Task: estimate the DFT (r2SCAN) result for CaAgSn (P-6m2).
Answer: calculated band gap 0.0 eV

Q: What does DFT (r2SCAN) give for CsScHfO4 (I-4)?
A: The formation energy is -3.2 eV per atom.

Q: What does r2SCAN+rVV10 give for SBr3Cl (I-43m)?
A: The density is 3.66 g/cm³ and the cohesive energy is 1.82 eV/atom.

Task: estimate the hybrid DFT (HSE06) result for Ac2AlTiO6 (I4/mmm).
Answer: volume 12 Å³ per atom

Task: estimate the PBE+U result for Cu2Ni3O5 (C2/m).
Answer: volume 10 Å³ per atom

Task: estimate the DFT (r2SCAN) result for V5Ge3C (P6_3/mcm).
Answer: formation energy -0.5 eV per atom

Task: estimate the DFT (r2SCAN) result for CsMgNpSe2S (Cmcm).
Answer: formation energy -1.8 eV per atom

Q: What does r2SCAN+rVV10 give for TiNI (titanium nitride iodide) (P3m1)?
A: The calculated excess of a free layer's least direct gap over its band gap is 0.71 eV, the depth of a free layer's highest filled level below the vacuum's is 4.30 eV, the step in the vacuum level across a free layer is 0.56 eV, the calculated excess of a free layer's band gap over the crystal's is 0.10 eV and the net moment of a free layer is 0 μB per nm².

Task: estimate the DFT (r2SCAN) result for Ca3P3N7 (Cc).
Answer: magnetic moment 0.0 μB per atom

Task: estimate the DFT (r2SCAN) result for Pr5Ru3Al2 (I213) (remark: 4f levels left out).
Answer: calculated band gap 0.0 eV

Task: estimate the DFT (r2SCAN) result for RhH (rhodium monohydride) (Fm-3m).
Answer: largest atomic moment 0.63 μB, magnetisation 0.52 T, size of the spin polarisation at Fermi level 43 % and lead of parallel spins over the best other order 35 meV per magnetic atom

Task: estimate the DFT (PBE) result for Cr2F5 (chromium(II,III) fluoride) (C2/m).
Answer: volume 15 Å³ per atom
As measured, Cr2F5 (C2/c) has a volume of 12.85 Å³/atom (diffraction).

Task: estimate the r2SCAN+rVV10 result for Tl3CrS4 (I-43m) (remark: the magnetic order is undecided).
Answer: magnetic moment 0.1 μB per atom

Task: estimate the r2SCAN+rVV10 result for CsTlSn2Se6 (P1).
Answer: volume 32 Å³ per atom

Task: estimate the DFT (r2SCAN) result for Na2Ba2W3O12 (P1).
Answer: density 5.10 g/cm³, energy above competing phases 87 meV/atom and cohesive energy 5.97 eV/atom

Task: estimate the DFT (r2SCAN) result for GdBeSi (P-6m2).
Answer: bulk modulus 93 GPa

Q: What does r2SCAN+U give for Ga2Cr3O8 (P1)?
A: The largest atomic moment is 2.27 μB, the magnetisation is 0.74 T and the lead of parallel spins over the best other order is 2 meV per magnetic atom.

Q: What does DFT (r2SCAN) give for AcTaO4 (I4_1/a)?
A: The density is 8.54 g/cm³, the energy above competing phases is 25 meV/atom and the cohesive energy is 7.31 eV/atom.

Task: estimate the DFT (PBE) result for PmLuO3 (Cm) (gap: HSE06, wavelength: 589, thickness: 500) (remark: 4f levels left out).
Answer: calculated Kane energy of the transition across the least direct gap 0.77 eV

Task: estimate the DFT (PBE) result for LiInTe2 (lithium indium telluride) (P-4m2).
Answer: volume 34 Å³ per atom

Q: What does DFT (r2SCAN) give for ordered Hf2.5Ti2.5Ni2Os3 (Pmm2)?
A: The formation energy is -0.6 eV per atom.

Q: What does r2SCAN+U give for NiSbO3F (Cc)?
A: The spin polarisation of a current along its best direction is 0.0 %, the largest altermagnetic splitting is 0.00 eV, the mean altermagnetic splitting is 0.000 eV and the lead of the best altermagnetic order over the best other is -3.3 meV per magnetic atom.

Q: What does DFT (r2SCAN) give for CaNp2B6 (P6/mmm)?
A: The shear modulus is 123.3 GPa and the Young's modulus is 285 GPa.

Q: What does DFT (r2SCAN) give for MnFeRhP (I-4)?
A: The formation energy is -0.4 eV per atom.